First-principles data

## BiZn₃Sr₃Na₃As₂ in Imm2, orthorhombic
r²SCAN+D4 results
energy of mixing from NaSrZnBi and NaSrZnAs in the F-43m structure: -7.067 meV/atom

## WPd₂Ag intermetallic in P4/mmm, tetragonal
PBEsol+DMFT results
calculated band gap: 0.0 eV

## NaInS₂ (sodium indium sulfide) in P-3m1, trigonal
LDA results
hole mass (harmonic mean over directions): 0.678 m_e

## layered perovskite Ta₂SrK₂O₇
GGA-PBEsol results
formation energy: -2.8 eV per atom

## SrRu₂Ge₂ (strontium ruthenium germanide) in I4/mmm, tetragonal
BLYP results
density of states within about 0.2 eV of the Fermi level: 0.431 states/eV per atom

## ordered Mg₀.₂₅Cd₀.₂₅Zn₀.₅S in R3m, rhombohedral, -3.6% [11-20] uniaxial strain, lateral dimensions fixed
r²SCAN results
static dielectric constant: 8

## GaAl₃InCuS₈ in R3m, rhombohedral
SevenNet-0 (machine-learned potential) results
bulk modulus: 82 GPa

## MgMnNi4Au2N2 in I4/mmm
LDA results
remark: not the ground state
density of states within about 0.2 eV of the Fermi level: 0.594 states/eV per atom
spin polarisation near the Fermi level: -6.63 %
largest spin moment on one atom: 3.014 μB

## InGaAlN₃ (indium gallium aluminum nitride) in Cm, monoclinic
GGA-PBEsol results
bulk modulus: 173 GPa

## ordered AlTlS₀.₅Se₁.₅ in P3m1, trigonal, -2% equibiaxial strain in (0001)
r²SCAN results
strain normal to the (0001) plane: 1.118 %

## Sr₂Fe₃O₅ (strontium iron oxide) in Cmmm, orthorhombic
PBEsol+SOC results
magnetic moment: 1.0 μB per atom

## ordered Zr₀.₅Ti₀.₅S₂ in P2/m, monoclinic
HSE06+D3(BJ) results
lowest optical phonon at the zone centre (negative if imaginary): 91.33 cm⁻¹

## Mg₄Te₅O₃ in R3, rhombohedral
SCAN results
calculated band gap: 0.4 eV

## Zn₃La₃SiGe₂ in R32, rhombohedral
r²SCAN+SOC results
formation energy: -0.8 eV per atom

## rhombohedral Al4C3 in R-3m
HSE06 results
calculated smallest direct gap: 2.934 eV

## Au₂S (gold sulfide) in Pn-3m, cubic
GW (G₀W₀@PBEsol) results
calculated smallest direct gap: 2.841 eV

## BaZnO₂ (barium zinc oxide) in P3₁21, trigonal, uniaxial strain ∥ [0001]: -2.4%
HSE06 results
calculated band gap: 4.0 eV

## Ra₂LaOsO₆ (radium lanthanum osmium oxide) in Fm-3m, cubic
GGA-PBEsol results
remark: not the ground state; without LO-TO splitting
highest zone-center phonon: 746 cm⁻¹

## LuC₃O₆H₃ in R3m, rhombohedral
LDA results
volume: 9 Å³ per atom

## La₂ScSn₂ intermetallic in Immm, orthorhombic
HSE06 results
lowest optical phonon at the zone centre (negative if imaginary): 67.06 cm⁻¹

## BeZnSn2P2As2 in P1, on the lattice of BeZnGe2P2As2
HSE06 results
calculated band gap: 1.3 eV

## WMoNiAl in F-43m
GGA-PBEsol results
formation energy: 0.0 eV per atom

## zinc-blende MgSe in F-43m, cubic, +2.25% equibiaxial strain in (111)
r²SCAN results
remark: without LO-TO splitting
highest zone-center phonon: 265 cm⁻¹

## AgSc₂P₂O in C2/m, monoclinic
r²SCAN results
density of states within about 0.4 eV of the Fermi level: 0.083 states/eV per atom

## ZnLi₂Br₃Cl in Cm, monoclinic
r²SCAN results
mean distance from Br to its 3 nearest neighbours: 2.496 Å
mean distance from Cl to its 3 nearest neighbours: 2.349 Å

## Sc₂Se₃ (scandium selenide) in Immm, orthorhombic
r²SCAN results
remark: without LO-TO splitting
highest zone-center phonon: 279 cm⁻¹

## AuCN in R3m, rhombohedral
rVV10 results
calculated smallest direct gap: 2.921 eV

## HfTaC₂ (hafnium tantalum carbide) in R-3m, rhombohedral
rev-vdW-DF2 results
volume: 12 Å³ per atom

## LuSi (lutetium silicide) in Cmcm, orthorhombic, same cell size and shape as HfSi
LDA results
density of states within about 0.2 eV of the Fermi level: 0.599 states/eV per atom

## ordered Si₀.₅Sn₀.₅ in R-3m, rhombohedral
LDA results
remark: without LO-TO splitting
highest zone-center phonon: 455 cm⁻¹

## In2CuAu in Amm2
WC results
density of states within about 0.2 eV of the Fermi level: 0.335 states/eV per atom

## Ga₂S₃ (gallium sulfide) in Fddd, orthorhombic
r²SCAN results
volume: 19 Å³ per atom
experiment: Ga2S3 (Cc): volume = 21.34 Å³/atom (294 K, diffraction)